DFT results

Crystal & Space group & experiment & Functional & Formation energy [eV/atom] \\
\hline
LaMnFeGe$_{2}$ & #67 & - & DFT-r2SCAN & -0.53 \\
Fe$_{2}$In$_{2}$O$_{5}$(OH)$_{2}$ & #164 & - & DFT-r2SCAN & -1.48 \\
LiCuAl$_{2}$S$_{4}$ & #7 & - & DFT-PBE & -1.05 \\
CrV$_{2}$O$_{6}$ & #7 & - & r²SCAN+U & -2.37 \\
V$_{3}$O$_{5}$ & #9 & V3O5 (P2/c): formation enthalpy = -1979 kJ/mol (powder, 298.15 K, combustion calorimetry) & r²SCAN+U & -2.49 \\
CsNaIn$_{2}$Te$_{4}$ & #97 & - & r²SCAN+rVV10 & -0.79 \\
LiMnF4 & P21/c & - & HSE06+D3 & -2.88 \\
KTlBr2 & P4/mmm & - & DFT-r2SCAN & -1.48 \\
LuScSi$_{2}$O$_{7}$ & #5 & - & DFT-r2SCAN & -3.46 \\
CsHAs$_{2}$O$_{6}$ & #82 & - & DFT-r2SCAN & -1.37 \\
Fr2Ac3SbPo4 & R-3m & - & r²SCAN+rVV10 & -1.49 \\
Rb$_{2}$Pb$_{2}$O$_{3}$ & #166 & - & r²SCAN+rVV10 & -1.40 \\
Nb$_{2}$IrB$_{2}$ & #71 & - & DFT-PBE & -0.70 \\
YbMg$_{2}$B$_{6}$ & #191 & - & DFT-r2SCAN & -0.27 \\
Sr$_{2}$BiFeO$_{6}$ & #12 & - & DFT-r2SCAN & -2.11 \\
LaNi$_{2}$P$_{4}$ & #139 & - & DFT-r2SCAN & -0.82 \\
B4CN3 & P-43m & - & DFT-r2SCAN & -0.76 \\
MgIn$_{2}$Se$_{4}$ & #12 & - & DFT-r2SCAN & -0.93 \\
Nb$_{3}$Ni$_{7}$B$_{2}$ & #166 & - & DFT-r2SCAN & -0.29 \\
Hf6PtAs2 & P-6 & - & DFT-r2SCAN & -0.84 \\
MgBeSi$_{2}$N$_{4}$ & #7 & - & DFT-r2SCAN & -1.31 \\
PbBiO2Br & P4/mmm & - & r²SCAN+rVV10 & -1.37 \\
Rb3CrI5Cl & Amm2 & - & r²SCAN+rVV10 & -1.33 \\
δ-AlO(OH) & #31 & AlO(OH) (boehmite, Cmcm): formation enthalpy = -985.3 kJ/mol (298 K) & r²SCAN+U & -2.55 \\